DFT results

Q: What does DFT (r2SCAN) give for CaCuP (P63/mmc)?
A: The mass per unit volume is 4.066 g cm⁻³, the mean nearest-neighbor separation is 2.558 Å, the cell length a is 4.011 Å, the c-axis length is 7.892 Å and the ⟨d_NN⟩ (Ca site, 12-fold coordination) is 3.042 Å.
When it is measured, a = 4.055 Å (X-ray diffraction).

Task: estimate the HSE12 result for orthorhombic LaAlTa2O8 (Imm2).
Answer: calculated E_gap 4.98 eV

Q: What does PBEsol+DMFT give for B2 RhAl (+2% [110] uniaxial strain, lateral dimensions fixed)?
A: The long-time d-shell moment in the paramagnet (maximum over sites) is 0.000 μB, the largest instantaneous d-shell moment m_inst is 1.125 μB and the quasiparticle mass renormalisation is 1.077.

Task: estimate the AM05 result for trigonal V2W3CN4 (P3m1).
Answer: DOS near E_F (about ±0.2 eV) 0.400 states/eV per atom

Q: What does DFT (r2SCAN) give for orthorhombic ordered Mg0.25Zn0.75O (Pmmm) (at the lattice parameters of MgCd3O4)?
A: The mean nearest-neighbor separation is 2.304 Å and the ⟨d_NN⟩ (Zn site, 6-fold coordination) is 2.314 Å.

Task: estimate the OFR2 result for tetragonal CaMgAu2Sn (I-4m2).
Answer: E_f -0.58 eV per atom

Q: What does hybrid DFT (HSE06) give for monoclinic Na2LiLu3S6 (C2/m)?
A: The calculated E_gap is 3.21 eV.

Q: What does DFT (PBEsol) give for monoclinic K3Sc3TeSe5 (Cm)?
A: The bulk modulus K is 41 GPa.

Task: estimate the hybrid DFT (HSE06) result for Ag3In (P63/mmc) (on the lattice of Pd3In).
Answer: calculated E_gap 0.00 eV

Task: estimate the hybrid DFT (HSE06) result for orthorhombic Al5Sb3Te3 (Pmm2).
Answer: cell length a 4.294 Å, length of lattice vector b 12.89 Å, c-axis length 6.157 Å, mass per unit volume 4.304 g cm⁻³ and mean nearest-neighbor separation 2.625 Å

Q: What does r2SCAN+rVV10 give for tetragonal Ca2ZnAuN (P4/mmm)?
A: The DOS near E_F (about ±0.2 eV) is 0.494 states/eV per atom.

Q: What does DFT (PBEsol) give for trigonal Zr3MoIn2C2 (P3m1)?
A: The bulk modulus K is 141 GPa.

Q: What does hybrid DFT (HSE06) give for triclinic Cu2ZnGeTe2Se2 (P1)?
A: The calculated direct gap E_g,dir is 0.898 eV.

Q: What does DFT (r2SCAN) give for tetragonal ZrMn2As2 (I4/mmm) (remark: without LO-TO splitting)?
A: The highest Γ-point phonon frequency is 297 cm^-1.

Q: What does DFT (r2SCAN) give for BaCdS2O8 (R-3) (remark: without LO-TO splitting)?
A: The highest Γ-point phonon frequency is 1161 cm^-1.

Task: estimate the DFT (PBEsol) result for SnGe (Cm) (remark: without LO-TO splitting).
Answer: highest Γ-point phonon frequency 235 cm^-1

Q: What does DFT (PBEsol) give for Sc3InN4 (Cmmm) (+4.5% biaxial strain in the (001) plane, other dimensions held)?
A: The E(ε) − E(0) is 65.00 meV atom⁻¹ and the average in-plane stress (tensile positive) is 18.32 GPa.

Task: estimate the PET-OMat-S (machine-learned potential) result for cubic Hf2NiIr (Fm-3m).
Answer: cell volume per atom 16.9 Å3/atom

Q: What does AM05 give for tetragonal Hf2MoPt (P4/mmm)?
A: The calculated E_gap is 0.00 eV.

Q: What does rev-vdW-DF2 give for Ba3Ti2S6 (I4/mmm) (+0.5% biaxial strain in the (001) plane)?
A: The DOS near E_F (about ±0.4 eV) is 0.638 states/eV per atom, the electron spin polarization in an energy window around E_F is 13.08 % and the largest atomic spin magnetic moment is 0.165 μB.

Q: What does DFT (r2SCAN) give for orthorhombic BeCd3Se2Te2 (Cmm2) (remark: doubtful)?
A: The orientationally averaged effective hole mass (harmonic average) is 0.576 m₀.

Q: What does DFT (PBEsol) give for rhombohedral MgLaAgAu (R3m) (remark: doubtful)?
A: The out-of-plane (c-axis) ρλ product is 19.20 10⁻¹⁶ Ω m².

Q: What does hybrid DFT (HSE06) give for trigonal Ga3AlPAs3 (P3m1) ((0001) plane strained biaxially by +1%)?
A: The cell length a is 4.008 Å, the c-axis length is 13.02 Å, the mass per unit volume is 4.507 g cm⁻³, the mean nearest-neighbor separation is 2.435 Å, the shortest Al nearest-neighbour distance is 2.455 Å and the distance from aluminum to the furthest atom in its first coordination sphere is 2.469 Å.

Q: What does DFT (r2SCAN) give for monoclinic CsBeBrCl2 (Cc) (uniaxial strain ε = -2.4% along [100])?
A: The cell length a is 7.246 Å, the length of lattice vector b is 14.12 Å, the c-axis length is 6.037 Å, the mass per unit volume is 3.148 g cm⁻³, the mean nearest-neighbor separation is 2.341 Å and the shortest Cs nearest-neighbour distance is 3.542 Å.

Task: estimate the DFT (PBEsol) result for rhombohedral Ca2AuZn3 (R-3m).
Answer: room-temperature resistivity 14.1 μΩ cm

Q: What does r2SCAN+SOC give for Cd3PCl3 (Pm)?
A: The electron effective mass m* is 0.26 m₀.

Q: What does TASK give for In4AlSb5 (I-4m2)?
A: The electron effective mass m* is 0.04 m₀.

Q: What does PET-OMat-S+D3(BJ) (machine-learned potential) give for RbMgSb (P4/nmm)?
A: The elastic tensor component C44 is 8.87 GPa, the Hill-averaged Poisson ratio is 0.258, the polycrystalline P-wave velocity is 3.265 km s⁻¹, the shear sound speed (polycrystalline) is 1.863 km s⁻¹ and the θ_D from elastic constants is 192.5 K.

Task: estimate the TPSS result for rhombohedral B3N2As (R32).
Answer: orientationally averaged effective hole mass (harmonic average) 1.032 m₀

Q: What does DFT (PBEsol) give for tetragonal PdCuIn4 (I422)?
A: The room-temperature resistivity is 10.1 μΩ cm.

Q: What does hybrid DFT (HSE06) give for rhombohedral HfTeH2 (R3m)?
A: The calculated direct gap E_g,dir is 1.336 eV and the orientationally averaged effective hole mass (harmonic average) is 0.256 m₀.

Task: estimate the DFT (r2SCAN) result for cubic Ta2WTi (Fm-3m).
Answer: electron-phonon coupling parameter 1.046 and mean free path of electrons at room temperature 2.329 nm